Calculated properties

[PBEsol] FrKAu2Te2 (No. 164): elastic constant C44 = 11.34 GPa, highest zone-centre vibration of the computed cell = 119.0 cm⁻¹, Poisson's ratio (Hill average) = 0.305, longitudinal speed of sound in a polycrystal = 2.597 km/s, transverse speed of sound in a polycrystal = 1.375 km/s, elastic Debye temperature = 141.9 K
[PET-OMAD-S (machine-learned potential)] stannite copper cadmium germanium sulfide: elastic constant C44 = 37.26 GPa, highest zone-centre vibration of the computed cell = 366.0 cm⁻¹, Poisson's ratio (Hill average) = 0.343, longitudinal speed of sound in a polycrystal = 4.884 km/s, transverse speed of sound in a polycrystal = 2.386 km/s, elastic Debye temperature = 297.3 K
[PET-OMat-S (machine-learned potential)] Hf2GaB (No. 160): elastic constant C44 = 58.32 GPa, highest zone-centre vibration of the computed cell = 554.0 cm⁻¹, Poisson's ratio (Hill average) = 0.276, longitudinal speed of sound in a polycrystal = 4.246 km/s, transverse speed of sound in a polycrystal = 2.361 km/s, elastic Debye temperature = 300.3 K
[PET-OMAD-S (machine-learned potential)] Ca2SnPbAsP (No. 99), 1 + 1 superlattice: elastic constant C44 = 18.19 GPa, Poisson's ratio (Hill average) = 0.269, longitudinal speed of sound in a polycrystal = 3.681 km/s, transverse speed of sound in a polycrystal = 2.069 km/s, elastic Debye temperature = 229.8 K
[PET-MAD-S 1.6 (machine-learned potential)] Sr2HgSn (No. 123): elastic constant C44 = 32.76 GPa, Poisson's ratio (Hill average) = 0.155, longitudinal speed of sound in a polycrystal = 3.700 km/s, transverse speed of sound in a polycrystal = 2.363 km/s, elastic Debye temperature = 243.9 K
[MACE-MPA-0+D3(BJ) (machine-learned potential)] CuHg2BS4 (No. 82): elastic constant C44 = 34.63 GPa, Poisson's ratio (Hill average) = 0.376, longitudinal speed of sound in a polycrystal = 4.076 km/s, transverse speed of sound in a polycrystal = 1.817 km/s, elastic Debye temperature = 229.2 K
[PET-MAD-S 1.6 (machine-learned potential)] SrPt2SnSi (P4/nmm): elastic constant C44 = 41.03 GPa, highest zone-centre vibration of the computed cell = 351.2 cm⁻¹, Poisson's ratio (Hill average) = 0.348, longitudinal speed of sound in a polycrystal = 3.896 km/s, transverse speed of sound in a polycrystal = 1.879 km/s, elastic Debye temperature = 229.9 K
[PET-OMat-S (machine-learned potential)] MnNi2Pd2Cu3 (No. 123), 2 + 2 superlattice (remark: not the ground state): elastic constant C44 = 97.90 GPa, Poisson's ratio (Hill average) = 0.335, longitudinal speed of sound in a polycrystal = 4.744 km/s, transverse speed of sound in a polycrystal = 2.362 km/s, elastic Debye temperature = 338.8 K
[PET-OMat-S (machine-learned potential)] Mo3MnInSnC2 (P3m1), 1 + 1 superlattice: elastic constant C44 = 57.52 GPa, highest zone-centre vibration of the computed cell = 579.2 cm⁻¹, Poisson's ratio (Hill average) = 0.292, longitudinal speed of sound in a polycrystal = 4.906 km/s, transverse speed of sound in a polycrystal = 2.659 km/s, elastic Debye temperature = 364.5 K
[PET-OMat-S (machine-learned potential)] Fe2PtPdSiGe (No. 99), 1 + 1 superlattice: elastic constant C44 = 21.66 GPa, highest zone-centre vibration of the computed cell = 388.2 cm⁻¹, Poisson's ratio (Hill average) = 0.403, longitudinal speed of sound in a polycrystal = 4.539 km/s, transverse speed of sound in a polycrystal = 1.828 km/s, elastic Debye temperature = 257.4 K
[r2SCAN] wurtzite GaAs (P63mc): elastic constant C44 = 38.19 GPa, Poisson's ratio (Hill average) = 0.233, Vickers hardness (empirical estimate) = 7.069 GPa, longitudinal speed of sound in a polycrystal = 5.049 km/s, transverse speed of sound in a polycrystal = 2.978 km/s, elastic Debye temperature = 346.7 K; vs experiment: GaAs (F-43m): Poisson's ratio = 0.24, longitudinal speed of sound = 5.24 km/s, transverse speed of sound = 3.35 km/s (single crystal, 300 K, piezoelectrically active shear mode); GaAs (cubic, F-43m): Debye temperature = 344 K; GaAs (phase not stated): Knoop hardness = 750 kgf/mm² (single crystal, 25 g indentation load)
[SevenNet-l3i5 (machine-learned potential)] tetragonal lanthanum fluoroselenide: elastic constant C44 = 32.02 GPa, highest zone-centre vibration of the computed cell = 271.8 cm⁻¹, Poisson's ratio (Hill average) = 0.328, longitudinal speed of sound in a polycrystal = 4.561 km/s, transverse speed of sound in a polycrystal = 2.308 km/s, elastic Debye temperature = 279.9 K
[PET-MAD-S 1.6 (machine-learned potential)] BGe2As (I-42d): elastic constant C44 = 74.57 GPa, highest zone-centre vibration of the computed cell = 639.2 cm⁻¹, Poisson's ratio (Hill average) = 0.230, Vickers hardness (empirical estimate) = 8.903 GPa, longitudinal speed of sound in a polycrystal = 5.588 km/s, transverse speed of sound in a polycrystal = 3.311 km/s
[PET-MAD-S 1.6 (machine-learned potential)] Os4Ga (I4/m): elastic constant C44 = 181.4 GPa, highest zone-centre vibration of the computed cell = 212.0 cm⁻¹, Poisson's ratio (Hill average) = 0.292, longitudinal speed of sound in a polycrystal = 5.191 km/s, transverse speed of sound in a polycrystal = 2.814 km/s, elastic Debye temperature = 387.6 K
[MACE-MPA-0 (machine-learned potential)] SrLi2O2 (No. 141): elastic constant C44 = 36.96 GPa, highest zone-centre vibration of the computed cell = 731.9 cm⁻¹, Poisson's ratio (Hill average) = 0.252, longitudinal speed of sound in a polycrystal = 5.897 km/s, transverse speed of sound in a polycrystal = 3.397 km/s, elastic Debye temperature = 464.8 K
[PET-MAD-S 1.6 (machine-learned potential)] wurtzite GaN (P63mc): elastic constant C44 = 93.65 GPa, Poisson's ratio (Hill average) = 0.257, Vickers hardness (empirical estimate) = 16.52 GPa, longitudinal speed of sound in a polycrystal = 7.398 km/s, transverse speed of sound in a polycrystal = 4.231 km/s, elastic Debye temperature = 622.4 K; vs experiment: C44 = 105 GPa (wurtzite), Poisson's ratio = 0.255 (isotropic average of measured elastic constants), Knoop hardness = 10.8 GPa (wurtzite, 300 K), longitudinal speed of sound = 8 km/s (wurtzite), transverse speed of sound = 4.444 km/s (single crystal, average of measured single-crystal elastic constants), Debye temperature = 592 K (calorimetric, T→0 limit from published cryogenic heat capacities)